First-principles data

formula & symmetry & system & experiment & method & remark & result \\
\hline
RbNaMoF6 & P312 & - & - & WC & - & largest spin moment on one atom 1.643 μB \\
rhombohedral CdPb$_3$Se$_2$Te$_2$ & R$\bar{3}$m & (11$\bar{2}$0) plane strained biaxially by -0.75% & - & r²SCAN & - & hole mass (harmonic mean over directions) 0.338 m_e; energy relative to the unstrained cell 0.757 meV/atom; mean in-plane stress, positive in tension -0.502 GPa \\
tetragonal Ni$_5$SnP (nickel tin phosphide) & P4/mmm & - & - & PBEsol+DMFT & - & largest lasting moment of a d shell in the paramagnet 0.061 μB; largest instantaneous moment of a d shell 0.983 μB; mass enhancement of the quasiparticles 1.335 \\
rhombohedral BaTiH$_4$ (barium titanium hydride) & R$\bar{3}$m & - & - & HISS & - & bulk modulus 63 GPa \\
In2GaBP4 & I-42m & - & - & HSE & - & calculated band gap 1.57 eV \\
monoclinic B$_2$OTi$_3$ & C2/m & - & - & MACE-MPA-0 (machine-learned potential) & - & shear modulus (Hill average) 120.6 GPa; Young's modulus (Hill average) 306.1 GPa; Poisson's ratio (Hill average) 0.269; longitudinal speed of sound in a polycrystal 9.085 km/s; transverse speed of sound in a polycrystal 5.105 km/s; elastic Debye temperature 764.2 K \\
TaC & P63/mmc & started as NiAs type & TaC (Fm-3m): volume 11.04 Å³/atom (diffraction) & GGA-PBEsol & - & volume 11.5 Å³ per atom \\
CuAlO2 & R3m & - & CuAlO2 (R-3m): volume 10.04 Å³/atom (diffraction) & MACE-MPA-0 (machine-learned potential) & - & volume 11.6 Å³ per atom \\
rhombohedral Lu$_2$Te$_3$ (lutetium telluride) & R$\bar{3}$m & - & - & LDA & - & median energy of the optical transitions 3.565 eV \\
2H-MoTe$_2$ & - & (11$\bar{2}$0) plane strained biaxially by -0.75% & - & rVV10 & - & hole mass (harmonic mean over directions) 1.402 m_e; energy relative to the unstrained cell 0.825 meV/atom; mean in-plane stress, positive in tension -0.675 GPa \\
orthorhombic intermetallic Cu$_2$Au$_2$In$_3$Sn & Pmm2 & - & - & MS-PBEl & doubtful: it includes the strain energy of another functional's geometry & formation energy -0.12 eV per atom \\
monoclinic Cu$_2$GeHgSeTe$_3$ & Cm & (001) plane strained biaxially by -1.2% & - & r²SCAN & - & volume 27.0 Å³ per atom \\
cubic C$_4$H$_{12}$Br$_4$FeP & F$\bar{4}$3m & (001) plane strained biaxially by -1% & - & DSH & - & largest spin moment on one atom 4.355 μB \\
trigonal ordered Mg$_{0.375}$Hg$_{0.125}$Zn$_{0.5}$Te & P3m1 & - & - & HSE & - & calculated band gap 1.45 eV \\
tetragonal intermetallic CoAu$_2$Al$_2$ & I4/mmm & - & - & v2-sregTM & - & magnetic moment 0.35 μB per atom \\
TiSn3S6Se2 & C2 & +1.6% biaxial strain in the (100) plane, other dimensions held & - & r²SCAN & - & energy relative to the unstrained cell 3.139 meV/atom; mean in-plane stress, positive in tension 1.414 GPa \\
hexagonal BaHgSi (barium mercury silicide) & P6$_3$/mmc & - & - & GGA-PBEsol & - & lowest optical phonon at the zone centre (negative if imaginary) 50.89 cm⁻¹ \\
hexagonal Hg$_3$S$_2$Se & P6$_3$mc & (0001) plane strained biaxially by +3% & - & GGA-PBEsol & - & volume 27.6 Å³ per atom \\
monoclinic Cu$_2$MnS$_3$SeSi & Cm & at a pressure of 7.5 GPa & - & r²SCAN & - & volume 17.6 Å³ per atom \\
TiAlO3 & Pnma & +3% biaxial strain in the (001) plane & - & WC & - & density of states within about 0.4 eV of the Fermi level 0.438 states/eV per atom; spin polarisation near the Fermi level 96.93 %; largest spin moment on one atom 0.819 μB \\
zinc blende CW & - & - & - & GGA-PBEsol & doubtful: two programs disagree under PBEsol & reflectance at 589 nm 54.97 %; extinction coefficient at 589 nm 3.290 \\
tetragonal intermetallic CrCo$_2$Ni$_9$ & P4/mmm & - & - & MACE-MPA-0 (machine-learned potential) & without LO-TO splitting & highest zone-center phonon 260 cm⁻¹ \\
monoclinic intermetallic Fe$_2$Pd$_3$Ni$_3$ & Pm & (001) plane strained biaxially by -0.75% & - & LAK & - & density of states within about 0.2 eV of the Fermi level 0.642 states/eV per atom; spin polarisation near the Fermi level -62.60 %; largest spin moment on one atom 3.060 μB \\
rhombohedral CoP$_4$Rh$_3$S$_4$ & R3 & - & - & evGW@r2SCAN & - & calculated band gap 2.06 eV \\